* LiFeF$_{6}$ (space group R$\bar{3}$), same cell size and shape as LiOsF$_{6}$: DFT-HSE06 (remark: without LO-TO splitting) ω$_{max}$(Γ) 683 cm-1
* CsPbGaCl$_{6}$ (space group P312): DD-r2SCANH calculated bandgap energy 6.4 eV
* YAl$_{2}$N$_{3}$ (space group Cmc2$_{1}$): DFT-r2SCAN calculated bandgap energy 2.6 eV
* CsLuSSe (space group R3m): MS-B86bl heat of formation -1.7 eV per atom
* 8H-zinc sulfide, at 12 GPa: DFT-r2SCAN softest optical mode frequency at q = 0 (negative if unstable) 30.88 cm-1, direction-averaged lattice contribution to the thermal conductivity at 300 K 24.34 W/mK, c-axis lattice thermal conductivity at 300 K 20.58 W/mK, isotropic average of the lattice thermal conductivity tensor at 300 K in the absence of isotopic disorder 27.90 W/mK; vs observed: ZnS (F-43m) at ambient pressure: thermal conductivity 27 W/(m K) (300 K); ZnS (cubic, F-43m): thermal conductivity 27 W/(m K) (single crystal, undoped)
* InGaAl3Sb5 (space group Imm2): DFT-r2SCAN electron band mass 0.10 m_0
* Au2CdSnS3Se (space group Cm): HISS calculated bandgap energy 1.4 eV
* Zr$_{3}$Ti$_{6}$CN$_{2}$ (space group C2/m), under biaxial strain of +1.6% in the (001) plane: DFT-r2SCAN softest optical mode frequency at q = 0 (negative if unstable) 116.2 cm-1
* Na$_{2}$CaGeCl$_{6}$ (space group R3), under biaxial strain of -1.5% in the (0001) plane: DD-PBE0 calculated bandgap energy 6.2 eV
* HfPtCu$_{2}$ (space group P4/mmm): HSE12s softest optical mode frequency at q = 0 (negative if unstable) 63.47 cm-1
* Ti$_{2}$MoAu (space group Fm$\bar{3}$m): PBEsol+SOC calculated bandgap energy 0.0 eV
* Bi$_{4}$Se$_{3}$O$_{4}$ (space group Amm2): HLE16 (remark: doubtful) harmonic mean of the directional hole effective masses 0.585 m_0
* MgNbVO$_{2}$F$_{8}$ (space group Cm), ε_[100] = +1.2%, uniaxial: r2SCAN+D3(BJ) strain averaged over the two transverse directions -0.311 %
* CsLaSTe (space group R3m): r2SCANh calculated bandgap energy 2.5 eV
* In$_{8}$Bi$_{7}$P (space group F$\bar{4}$3m): DFT-r2SCAN heat of formation -0.1 eV per atom
* BaYAgSTeSe (space group Cmc2$_{1}$): DFT-r2SCAN volume 28 A^3/atom
* D019 MoIr$_{3}$, under biaxial strain of -1.2% in the (11$\bar{2}$0) plane: OFR2 electronic DOS in a window of about ±0.2 eV centered on the Fermi energy 0.586 states/eV per atom, strain energy 10.00 meV/atom, mean in-plane stress (negative in compression) -9.321 GPa
* TaNi$_{5}$ (space group Cmmm): DFT-r2SCAN electronic DOS in a window of about ±0.2 eV centered on the Fermi energy 0.795 states/eV per atom, G$_{Hill}$ 98.40 GPa, Young's modulus (Voigt–Reuss–Hill average) 258.9 GPa, Voigt-Reuss-Hill Poisson ratio ν$_{VRH}$ 0.315, longitudinal acoustic velocity (polycrystalline average) 5.651 km s⁻¹, S-wave velocity of the polycrystalline material 2.934 km s⁻¹
* LiBa$_{2}$AgP$_{2}$ (space group P$\bar{6}$m2), same cell size and shape as LiBa$_{2}$AgAs$_{2}$: DFT-r2SCAN calculated smallest direct gap 0.981 eV
* PSF3 (space group Pmn21): rVV10 (remark: without LO-TO splitting) ω$_{max}$(Γ) 890 cm-1
* Ir2SnPb3 (space group Pn-3m): DFT-PBEsol volume 23 A^3/atom
* MgSnP2 (space group I-42d): DFT-PBEsol volume 25 A^3/atom
* CoGa2 (space group P4/mmm), -2% biaxial strain in the (110) plane: DFT-HSE06 calculated bandgap energy 0.0 eV
* Mo$_{3}$PtSe$_{8}$ (space group R$\bar{3}$): DFT-r2SCAN volume 20 A^3/atom